## AgCd(11-20) slab (P-6m2), slab thickness = 6.0 Å
PBE results
computed VBM–CBM gap: 0.0 eV
lab value: bulk AgCd (Pm-3m): band gap = 0 eV (metallic, no gap)

## tetragonal tin monophosphide
LDA results
computed VBM–CBM gap: 0.0 eV

## WSeS (C2/m)
HSE06 results
computed VBM–CBM gap: 1.4 eV
lab value: WSeS (P3m1): optical gap = 1.84 eV (film, 1 layer, photoluminescence band centre)

## titania, (110) surface slab, approximately 8 Å thick, with S on the outermost O sites
PBE results
computed VBM–CBM gap: 0.0 eV

## ordered Mg0.5Zn0.5In2S4 (F-43m)
HSE06 results
computed VBM–CBM gap: 2.4 eV

## ordered YSc1.5Al1.5N4 (Pmm2)
r2SCANh results
computed VBM–CBM gap: 1.6 eV

## Ba2F6Sr (P-3m1)
PBEsol results
computed VBM–CBM gap: 6.7 eV

## BaClPSn (R3m), two-dimensional (2D) nanosheet, number of layers: 1
LAK results
computed VBM–CBM gap: 1.7 eV

## GeO3Ti (R-3)
HSE06 results
computed VBM–CBM gap: 1.9 eV

## ordered RuGe0.5Si0.5(001) slab (P2_1), slab thickness = 9.7 Å
PBEsol results
computed VBM–CBM gap: 0.0 eV
lab value: bulk RuGe0.5Si0.5 (alloy, P213): band gap = 0.2 eV (electrical transport)

## AsBGaN (Cm)
mBJ results
computed VBM–CBM gap: 1.6 eV

## B20 nickel monosilicide(001) slab, slab thickness = 13.4 Å
r²SCAN results
computed VBM–CBM gap: 0.0 eV
lab value: bulk NiSi (Pnma): band gap = 0 eV (metallic, no gap)